DFT results

| Formula | Symmetry | System | Method | Computed min. direct gap [eV] | experiment |
|---|---|---|---|---|---|
| wurtzite aluminum nitride | P6₃mc, #186 | - | B3LYP | 6.164 | band gap = 6.2 eV (wurtzite, 300 K, direct) |
| beta-Cu2HgI4 | I-42m | -2.4% uniaxial strain along [110] | DFT-HSE06 | 1.598 | Cu2HgI4 (I-42m): band gap = 1.96 eV (film, optical measurement) |
| Cd₄SeTe₃ | P3m1, #156 | - | DFT-PBE | 0.427 | - |
| GaAlO₃ | R32, #155 | uniaxial strain ∥ [0001]: +1.2% | HSE06@PBE | 5.486 | GaAlO3 (alloy, R-3c): band gap = 6.45 eV (film, XPS energy-loss onset) |